compound, symmetry, functional, result, measured
hexagonal AlCa₃Na₃As₄, P6₃mc, r²SCAN+rVV10, mass density 3.15 g/cm3; energy relative to competing phases -35 meV per atom; E_coh per atom 3.41 eV atom⁻¹, -
tetragonal Cu₃RbO₄, P4/mmm, r²SCAN, cell volume per atom 16 Å^3/atom, -
GaNbO4, Cm, r²SCAN+U, cell volume per atom 13 Å^3/atom, GaNbO4 (C2): volume = 12.59 Å³/atom (diffraction)
monoclinic V₂Li₃O₅, C2/c, r²SCAN+U, cell volume per atom 8 Å^3/atom, -